First-principles data

formula  symmetry  case  theory  remark  volume [Å³ per atom]  measured
In$_{2}$Pd$_{2}$Co  P3m1  -  hybrid DFT (HSE06)  doubtful  18.5  -
OsCuLa$_{2}$Si$_{6}$  Amm2  -  DFT (r2SCAN)  -  18.0  -
In$_{2}$CuPSe$_{2}$  I-4m2  under 2 GPa  PET-OMAD-S (machine-learned potential)  -  23.8  -
ZnNi$_{2}$Sb  Fm-3m  -  MACE-MPA-0 (machine-learned potential)  -  14.3  -
GeSi$_{5}$  Imm2  -1.5% uniaxial strain parallel to [010]  DFT-PBEsol  -  20.3  -
NbRbS$_{3}$  Amm2  -  DFT-PBEsol  -  23.5  -
BiCa$_{3}$BaTe$_{2}$Br  Immm  -  DFT (r2SCAN)  -  35.6  -
TiNiCo4  F-43m  -  DFT (r2SCAN)  doubtful  11.8  -
ZrPtSe3Te  P3m1  -  vdW-DF  -  27.7  -
ordered MgS$_{0.6}$Se$_{0.4}$  Cm  (001) in-plane biaxial strain of +2.4%  DFT (r2SCAN)  -  24.5  -
OsSi4P4  P1  -1.5% uniaxial strain along [010]  PET-OMat-S+D3(BJ) (machine-learned potential)  -  16.4  -
Ga$_{2}$AlZn$_{6}$V$_{3}$  C2/m  -  DFT (r2SCAN)  -  13.7  -
ZnLaGe$_{2}$Si  I4mm  -  MACE-MPA-0 (machine-learned potential)  -  20.7  -
RuBaAs  P4/nmm  -  r2SCAN+D3(BJ)  -  28.4  -
Ga$_{2}$FeS$_{4}$  C2/m  -  r2SCAN+rVV10  -  18.6  Ga2FeS4 (P-3m1): volume 19.91 Å³/atom (diffraction)
GaZnTiLi  Pmmm  -  hybrid DFT (HSE06)  -  15.2  -
NbCu2  I4/mmm  -  hybrid DFT (HSE06)  -  14.0  -
ordered AlClI$_{0.5}$Br$_{1.5}$  P1  -  r2SCAN+D3(BJ)  -  27.6  -
In$_{2}$Zn  Cmmm  -  DFT-PBEsol  -  21.9  -
Zn2HfTiO6  R3  -  DFT (r2SCAN)  -  10.9  -
ordered CdBr$_{1.25}$Cl$_{0.75}$  Pm  -  r2SCAN+D4  -  27.8  -
K2NiF4-type ZnRb$_{2}$F$_{4}$  I4/mmm  -  DFT (r2SCAN)  -  16.7  -
Ti2Nb5  R-3m  -  hybrid DFT (HSE06)  -  17.6  -
Hf$_{2}$CdCaO$_{6}$  Imm2  -  DFT (r2SCAN)  -  12.7  -